Simulation summary

compound & symmetry & case & measured & functional & remark & result \\
\hline
In6AlSb7 & R3m & -1.5% uniaxial strain along [1-100] & - & SevenNet-0 (machine-learned potential) & - & energy relative to the unstrained cell 0.904 meV/atom; uniaxial stress, positive in tension -0.536 GPa \\
C$_{14}$H$_{20}$CuF$_{12}$N$_{2}$O$_{2}$ & P2/c & - & - & PBEsol+DMFT & - & largest lasting moment of a d shell in the paramagnet 0.785 μB; largest instantaneous moment of a d shell 0.901 μB \\
fcc Ti & - & - & - & DFT-LDA & - & density of states within about 0.2 eV of the Fermi level 1.580 states/eV per atom; mean Fermi velocity 3.784 10⁵ m/s \\
C6H2F4O2 & P21/c & - & - & MS1 & - & calculated smallest direct gap 3.507 eV \\
ZnWO$_{4}$ & I4$_{1}$/a & - & ZnWO4 (P2/c): volume 11.07 Å³/atom (293 K, diffraction) & GGA-PBEsol & - & volume 10.9 Å³ per atom \\
Cu2CdSiTe4 & Aem2 & - & - & GGA-PBEsol & - & density of states within about 0.4 eV of the Fermi level 0.258 states/eV per atom; shear modulus (Hill average) 17.45 GPa; Young's modulus (Hill average) 47.14 GPa; Poisson's ratio (Hill average) 0.350; longitudinal speed of sound in a polycrystal 3.594 km/s; transverse speed of sound in a polycrystal 1.724 km/s \\
SrCa$_{2}$WN$_{4}$ & Pmn2$_{1}$ & - & - & r2SCANh & - & calculated smallest direct gap 3.692 eV; median energy of the optical transitions 7.236 eV \\
Sc$_{2}$Ag$_{2}$Cu$_{2}$CdIn & P-4m2 & - & - & GGA-PBEsol & - & bulk modulus 104 GPa \\
HoFe3Au2 & P6/mmm, #191 & on the lattice of HoFe3Cu2 & - & MVS & - & net moment 1.86 μB per atom \\
Cr7Ni & Im-3m & - & - & GGA-PBEsol & doubtful; without LO-TO splitting & top optical phonon 347 cm⁻¹ \\
FeCo3 & I4/mmm & - & - & GGA-PBEsol & without LO-TO splitting & top optical phonon 310 cm⁻¹ \\
Cs$_{2}$PbHgCl$_{6}$ & Fm-3m & uniaxial [111] strain of -2.4% & - & r²SCAN & - & hole mass (harmonic mean over directions) 0.483 m_e; energy relative to the unstrained cell 1.381 meV/atom; uniaxial stress, positive in tension -0.522 GPa \\
Mg$_{2}$Zn$_{3}$Se$_{3}$Te$_{2}$ & R3m & - & - & HSE & - & calculated band gap 1.44 eV \\
InYPd$_{5}$AsP & P4mm & - & - & HSE & - & density of states within about 0.2 eV of the Fermi level 0.281 states/eV per atom \\
C$_{16}$H$_{22}$Br$_{6}$F$_{2}$N$_{2}$Sn & P-1 & - & - & r2SCAN+D3(BJ) & - & energy of formation -0.38 eV per atom \\
VW$_{7}$ & P4/mmm & - & - & HSE & - & volume 15.5 Å³ per atom \\